Simulation summary

r2SCAN meta-GGA predicts that tetragonal Mg3N2 in I4/mmm, No. 139 has a formation energy per atom of -0.7 eV atom⁻¹. Experimentally, Mg3N2 (Ia-3) has a formation enthalpy of -460 kJ/mol, or -0.954 eV/atom (298 K).
r2SCAN meta-GGA gives Mg2ZnO3 in P-3m1 a formation energy per atom of -2.5 eV atom⁻¹.
HSE06 hybrid DFT predicts that orthorhombic Ba4Y2Fe2O11 in Pmc21, No. 26 has a formation energy per atom of -2.6 eV atom⁻¹.
HSE06 hybrid DFT predicts that zinc-blende AlAs in F-43m has a formation energy per atom of -0.6 eV atom⁻¹. In experiments on AlAs (F-43m), the formation enthalpy is -120 kJ/mol (298 K, thermochemical tables).
r2SCAN meta-GGA gives YMoB4 in Pbam a formation energy per atom of -0.7 eV atom⁻¹.
r2SCAN meta-GGA gives rhombohedral La6TaO12 in R-3, No. 148 a formation energy per atom of -3.5 eV atom⁻¹.
r2SCAN meta-GGA predicts that rhombohedral V8Co in R-3, No. 148 has a formation energy per atom of -0.1 eV atom⁻¹.
r2SCAN meta-GGA predicts that tetragonal Sc4AsS3 in I4/mmm, No. 139 has a formation energy per atom of -2.0 eV atom⁻¹.